Computed values

With r²SCAN, we obtain for Ca2LaPt3 (Cmmm) a shear modulus μ of 29.4 GPa, a Young's modulus of 78.6 GPa, a Poisson coefficient of 0.34, a density of 10.1 g/cc, an incompressibility K of 79.7 GPa and a universal elastic anisotropy (AU) of 0.04.
Calculations on GaNiEr3S7 (P63, hexagonal) with r²SCAN yield a ΔHf of -1.75 eV per atom.
Calculations on PaOSeCl (R3m, rhombohedral) with r2SCAN+rVV10 yield an electron effective mass m* of 14.00 m_0.
With r²SCAN, we obtain for Ba2CuZnSn2 (P-6m2) a Fermi-level DOS including spin-orbit effects of 0.39 per eV per atom.
Calculations on omeiite (OsAs2) with r²SCAN yield an electron effective mass m* of 0.77 m_0.
With r²SCAN, we obtain for Ti3NbNi12 (P4/mmm) a volume of 11.6 Å³/atom.
Calculations on La2RhCuGe2 (P-6m2) with r²SCAN yield a La 5d partial density of states at the Fermi level per eV per La atom of 0.80, a La 4f partial density of states at the Fermi level per eV per La atom of 0.094, a Rh 4d partial density of states at the Fermi level per eV per Rh atom of 0.94, a Cu 3d partial density of states at the Fermi level per eV per Cu atom of 0.15, a Ge 4s partial density of states at the Fermi level per eV per Ge atom of 0.018 and a Ge 4p partial density of states at the Fermi level per eV per Ge atom of 0.81.
With r²SCAN, we obtain for Ba2Ag3Zn4Ga (P-4m2) a 5p orbital population per Ba atom (occupied states) of 6.0, an occupied Ba 5p band centre relative to EF of -13.83 eV, a 4d orbital population per Ag atom (occupied states) of 9.9, an occupied Ag 4d band centre relative to EF of -5.16 eV, a 3d orbital population per Zn atom (occupied states) of 10 and an occupied Zn 3d band centre relative to EF of -7.50 eV.
Calculations on Pt5Ni6Co (Immm, orthorhombic) with r²SCAN yield a size of the spin moment per cobalt atom with spin-orbit interaction included of 2.14 μB, a size of the spin moment per nickel atom with spin-orbit interaction included of 0.91 μB, a size of the spin moment per platinum atom with spin-orbit interaction included of 0.35 μB and a spin contribution to the total magnetic moment with SOC of 8.80 μB per formula unit.
Calculations on PdMoV2 (P4/mmm, tetragonal) with r²SCAN yield a volume of 14.4 Å³/atom.
With r2SCAN shifted to the HSE06 gap, we obtain for PaLaCa2O6 (R3, rhombohedral) a lowest photon energy with direct absorption coefficient α_dir ≥ 1 μm⁻¹ of 5.49 eV, a calculated absorption edge offset above Eg of 0.08 eV, a lowest photon energy with direct absorption coefficient α_dir ≥ 10 μm⁻¹ of 6.08 eV, a direct optical absorption coefficient α at λ = 589 nm of 0.00 per μm and an ideal solar cell efficiency η (thickness L = 0.5 μm, direct absorption) of 0.0 %.
With r²SCAN, we obtain for Cd3Ir2H12 (P1, triclinic) an elastic stiffness C45 of -1.9 GPa, an elastic stiffness C46 of -2.7 GPa and an elastic stiffness C56 of 2.0 GPa.
Calculations on NiYSi3 (Cmmm, orthorhombic) with r²SCAN (remark: metallic, and in good metals electrons carry most of the heat) yield a κel at 300 K from the Wiedemann–Franz relation of 25 W/m·K, a Pugh's ductility index (B/G) of 1.36, a longitudinal wave velocity of 7.31 km s⁻¹, a shear sound velocity of 4.45 km s⁻¹, an average elastic wave velocity vm of 4.92 km s⁻¹, a Debye temperature of 578 K and a minimum lattice thermal conductivity of 1.4 W/m·K. Measurements on it find a Debye temperature of 466 K (orthorhombic Cmmm, single crystal, calorimetric, thermal relaxation calorimetry).
With HSE06, we obtain for C12H14I6N2 (P-1, triclinic) a calculated Eg (direct) of 2.03 eV, a calculated SOC-corrected band gap of 1.69 eV and a calculated lowest direct bandgap including spin-orbit interaction of 1.78 eV.
Calculations on Al2Ga5La5 (C2/m, monoclinic) with r²SCAN yield a La 5d partial density of states at the Fermi level per eV per La atom of 0.76, a La 4f partial density of states at the Fermi level per eV per La atom of 0.082, a Ga 4s partial density of states at the Fermi level per eV per Ga atom of 0.021, a Ga 4p partial density of states at the Fermi level per eV per Ga atom of 0.37 and an Al 3p partial density of states at the Fermi level per eV per Al atom of 0.23.
With r²SCAN, we obtain for RhNi4Y (Cmmm, orthorhombic) a spectral extent of optical hyperbolicity of 0.00 eV and an interband ε2 averaged over 800–2500 nm of 48.